Simulation summary

Task: estimate the LDA result for an isolated sheet of Bi₆SSe₄Te₄.
Answer: hole mass (harmonic mean over directions) 0.672 m_e

Q: What does PET-OMat-S (machine-learned potential) give for dicobalt phosphide (Fm-3m)?
A: The volume is 11.4 Å³/atom.
Measurements on Co2P (Pnma) find a volume of 10.92 Å³/atom (diffraction).

Task: estimate the PBEsol result for HfSSe (Cm) (on the lattice of TiSSe).
Answer: theoretical band gap 0.00 eV

Task: estimate the PBEsol result for an isolated sheet of ReSeTe.
Answer: density of states within about 0.2 eV of the Fermi level 0.790 states/eV per atom

Q: What does PBE give for Ga2AlSb3 (I-4m2)?
A: The shear modulus (Hill average) is 29.16 GPa, the Young's modulus (Hill average) is 72.40 GPa, the elastic constant C11 is 90.31 GPa, the elastic constant C12 is 17.04 GPa and the elastic constant C13 is 32.89 GPa.

Q: What does PBE give for CaSrHf₂O₆ (P4/mmm) (at 3 GPa)?
A: The lowest optical phonon at the zone centre (negative if imaginary) is -129.9 cm⁻¹.

Task: estimate the PBE result for Co₂NiAgAl₄ (Pmmm) (-1.5% uniaxial strain along [100], other dimensions held).
Answer: density of states within about 0.2 eV of the Fermi level 0.390 states/eV per atom, spin polarisation near the Fermi level 4.73 % and largest spin moment on one atom 0.572 μB

Task: estimate the PBE result for Sr₂TiNbO₆ (P4/mmm) (-2% biaxial strain in the (001) plane).
Answer: strain normal to the (001) plane 1.213 %

Q: What does LDA give for an isolated sheet of platinum ditelluride?
A: The electron affinity is 4.27 eV.

Task: estimate the PBE+D3(BJ) result for ScTaSe₂Te₂ (P3m1) (-2% uniaxial strain along [11-20]).
Answer: energy relative to the unstrained cell 2.802 meV/atom and uniaxial stress, positive in tension -1.595 GPa

Task: estimate the LDA result for magnesium metagermanate (P4mm).
Answer: electron effective mass 0.24 m_e

Task: estimate the PBE0@PBE result for an isolated sheet of PbZnTe₂ (+0.5% biaxial strain in its plane).
Answer: theoretical smallest direct gap 2.468 eV

Task: estimate the GW (G0W0@LDA) result for zinc-blende SiGe (-1% biaxial strain in the (001) plane).
Answer: theoretical band gap 0.87 eV
In the lab, Si0.5Ge0.5 (alloy, amorphous) shows an optical gap of 1.45 eV (film, hydrogenated a-Si,Ge:H, about 50 at.% Ge, glow discharge, Tauc plot).

Task: estimate the CHGNet 0.3.0+D3(BJ) (machine-learned potential) result for nickel(II) bromide (R-3m) (remark: without LO-TO splitting).
Answer: highest zone-center phonon 156 cm-1

Task: estimate the PBEsol result for ScMnCo (Imma) (+1.12% shear strain between [010] and [001]) (remark: not the ground state).
Answer: mean distance to the nearest neighbour 2.476 Å, shortest distance from Mn to its first shell of neighbours 2.276 Å and longest distance from Mn to its first shell of neighbours 2.436 Å

Q: What does LDA give for InAl₃Se₆ (Cm)?
A: The theoretical band gap is 0.37 eV.